Computed values

Within optPBE-vdW, Hg2Zn2SSe3 (space group R3m) (remark: without LO-TO splitting) is found to have a highest-frequency Γ mode without LO–TO splitting of 254 1/cm.

Within HSE06 hybrid DFT, TaNb2W2Mo (space group Cmmm) (remark: without LO-TO splitting) is found to have a highest-frequency Γ mode without LO–TO splitting of 236 1/cm.

monoclinic CdZn3TeSe3 (space group Pm, #6) was studied in BEEF-vdW (remark: without LO-TO splitting), where its highest-frequency Γ mode without LO–TO splitting equals 200 1/cm.

Within PET-MAD-S 1.6 (machine-learned potential), LaInSe2 (space group P21) (remark: without LO-TO splitting) is found to have a highest-frequency Γ mode without LO–TO splitting of 195 1/cm.

Within DFT-LDA, ε-InSe (+1.5% uniaxial deformation along [11-20]) (remark: without LO-TO splitting) is found to have a highest-frequency Γ mode without LO–TO splitting of 229 1/cm. As measured, unstrained InSe (P-6m2) has a highest zone-centre phonon of 226 cm⁻¹ (Raman scattering).

Ca2Cu2SiGe (space group P-6m2) was studied in HSE06 hybrid DFT (remark: doubtful: it relaxed to a cell whose proportions differ from the given one's by over 8%; without LO-TO splitting), where its highest-frequency Γ mode without LO–TO splitting equals 301 1/cm.

monoclinic Sr5CaAg4Hg2 (space group C2/m, #12) (at the lattice parameters of Sr5CaAg4Zn2) was studied in DFT (PBEsol) (remark: without LO-TO splitting), where its highest-frequency Γ mode without LO–TO splitting equals 161 1/cm.

Within DFT (PBEsol), cubic TiWMoIr (space group F-43m, #216) (remark: without LO-TO splitting) is found to have a highest-frequency Γ mode without LO–TO splitting of 248 1/cm.

Within rev-vdW-DF2, monoclinic CH2As4 (space group Pm, #6) (remark: without LO-TO splitting) is found to have a highest-frequency Γ mode without LO–TO splitting of 2967 1/cm.

Within MACE-MPA-0 (machine-learned potential), Hg3S2Se (space group Immm) (on the lattice of Cd3S2Se) (remark: without LO-TO splitting) is found to have a highest-frequency Γ mode without LO–TO splitting of 213 1/cm.

Within MACE-MPA-0 (machine-learned potential), tetragonal MnPb2 (space group I4/mcm, #140) (+3% shear, axes [110] and [001]) (remark: without LO-TO splitting) is found to have a highest-frequency Γ mode without LO–TO splitting of 112 1/cm.

Within r2SCAN meta-GGA, tetragonal Rb2AsOF5 (space group I4mm, #107) (+1% biaxial strain parallel to (110)) (remark: without LO-TO splitting) is found to have a highest-frequency Γ mode without LO–TO splitting of 872 1/cm.